MACE-MPA-0+D3(BJ) (machine-learned potential) run on Bi2OSBr2 (space group P-4m2, No. 115) finished: formation energy from the elements = -0.88 eV atom⁻¹
DFT-PBEsol run on In2GaSb3 (space group P3m1, No. 156), (0001) biaxial strain, ε = +2% finished: strain perpendicular to the (0001) plane = -1.197 %
MACE-MPA-0 (machine-learned potential) run on PdPtGe2 (space group P4mm, No. 99) finished: incompressibility = 127 GPa
MACE-MPA-0 (machine-learned potential) run on ScInO3 (space group R3c), +1% biaxial strain in the (10-10) plane, other dimensions held (remark: without LO-TO splitting) finished: highest phonon wavenumber at q = 0 (without LO–TO splitting) = 588 cm-1
DFT (LDA) run on TiSiC2 (space group P3m1, No. 156), (0001) biaxial strain, ε = +2% finished: strain perpendicular to the (0001) plane = -1.259 %
DFT-PBEsol run on Si2GeO6 (space group C222, No. 21), uniaxially strained by -1% along [100] finished: me* = 0.54 mₑ
CHGNet 0.3.0+D3(BJ) (machine-learned potential) run on ZrHfSiO6 (space group P2, No. 3), +4.5% strain along [010], no Poisson relaxation finished: elastic strain energy = 12.57 meV per atom, σ (uniaxial, tension positive) = 4.405 GPa
rVV10 run on SnPtS4 (space group C2/m, No. 12) finished: V/N = 21.6 Å³ per atom
DFT (LDA) run on MoReC2Te2 (space group P2/m, No. 10), lattice parameters set to MoReC2Se2 values finished: calculated VBM–CBM gap = 0.00 eV
DFT-PBEsol run on Ti4SiN3 (space group P63/mmc) finished: mass density = 5.074 g cm⁻³, average nearest-neighbour interatomic distance = 2.150 Å, unit-cell parameter a = 2.970 Å, cell length c = 22.42 Å, average distance from the Si site to its 12 nearest neighbors = 2.810 Å
DFT-HSE06 run on HgFe2S4 (space group Fd-3m) finished: total magnetic moment per atom = 0.29 μB per atom
DFT-PBEsol run on PtNiSi2 (space group Pmn21, No. 31), uniaxially strained by +1.2% along [100] finished: calculated VBM–CBM gap = 0.00 eV
DFT-r2SCAN run on SnBi2Te4, two-dimensional (2D) nanosheet finished: calculated VBM–CBM gap = 0.94 eV
DFT-PBE run on Ta5O12 (space group C2, No. 5) finished: mass density = 6.291 g cm⁻³, average nearest-neighbour interatomic distance = 1.882 Å, unit-cell parameter a = 11.67 Å, lattice parameter b = 7.826 Å, cell length c = 6.658 Å, conventional-cell β = 107.8 °
optB88-vdW run on Ba2YInTe5 (space group Cmc21, No. 36) finished: calculated minimum direct band gap = 0.667 eV [expt.: band gap = 1.36 eV (powder, diffuse reflectance)]
DFT-HSE06 run on GeSiP2 (space group P3m1) finished: calculated minimum direct band gap = 1.835 eV